Calculated properties

NbAgAu [P63/mmc] by PBEsol → density of states within about 0.2 eV of the Fermi level 0.329 states/eV per atom, shear modulus (Hill average) 73.35 GPa, Young's modulus (Hill average) 194.2 GPa, elastic constant C11 308.8 GPa, elastic constant C12 142.2 GPa, elastic constant C13 88.40 GPa
monoclinic Rb₂HOCl [P2₁/m, No. 11] by r2SCAN+D3(BJ)-ATM → formation energy -1.78 eV per atom
trigonal Ta₂CN [P3m1, No. 156] by r2SCAN+rVV10 → density of states within about 0.2 eV of the Fermi level 0.533 states/eV per atom, mean Fermi velocity 3.665 10⁵ m/s
rock-salt GeSe [Fm3̄m, No. 225] by OFR2 → computed band gap 0.00 eV [lab value: GeSe (orthorhombic, Pnma): band gap 1.14 eV (single crystal)]
monoclinic Rb₂SBr₄I₂ [C2/m, No. 12] by optB88-vdW (remark: doubtful) → mean electron effective mass 0.25 electron masses
Cs6Au4BrCl [I4/mmm] by PET-MAD-S 1.6 (machine-learned potential) → bulk modulus 13 GPa
tetragonal Ca₂Mg₃La [P4/mmm, No. 123] by SevenNet-0 (machine-learned potential) → formation energy -0.09 eV per atom
SrPbTe2 [R-3m] by PBEsol → computed band gap 1.49 eV